DFT results

Crystal; Symmetry; System; Theory; Theoretical minimum direct band gap [eV]; expt.
Cs2AgCl7; I4/mmm; +0.8% uniaxial strain along [001]; HSE; 1.826; -
ordered Ba0.8Ca0.2Se; R-3m; +3.38% shear strain between [0001] and [1-100]; r²SCAN; 2.604; -
HfSnO4; I-4m2; -0.8% biaxial strain in the (110) plane; HSE; 5.254; -
CsSnAlF6; P1; -; SG4; 4.890; -
ordered CuGaSe0.5Te1.5; C2; -2.4% biaxial strain in the (001) plane; mTASK; 1.118; -
InGaS3; P63/mmc; -; r²SCAN; 0.339; InGaS3 (P61): band gap 2.73 eV (imaging spectroscopic ellipsometry)
LiCuInAlTe4; I-4; +1% uniaxial strain along [110]; HSEsol; 2.013; -
Ag2SiS3; Cmc21; -; HSE; 2.814; -
rhombohedral tungsten disulfide; -; +3.6% uniaxial strain along [11-20]; HSE06+D3(BJ); 2.127; unstrained WS2 (3R, R3m): smallest direct gap 2.06 eV (77 K, A exciton transition energy, exciton binding not added)
cadmium cyanamide; R-3m; -0.5% biaxial strain in the (0001) plane; r²SCAN; 2.815; -
indium sulfide; C2/m; on the lattice of Sc2S3; GGA-PBEsol; 0.895; unstrained In2S3 (β, I41/amd): smallest direct gap 2.03 eV (300 K, optical)
magnesium metasilicate post-perovskite; -; +1% uniaxial strain along [010]; RS-DDH; 8.215; unstrained MgSiO3 (enstatite, Pbca): band gap 8.8 eV (300 K, normal-incidence specular reflectance)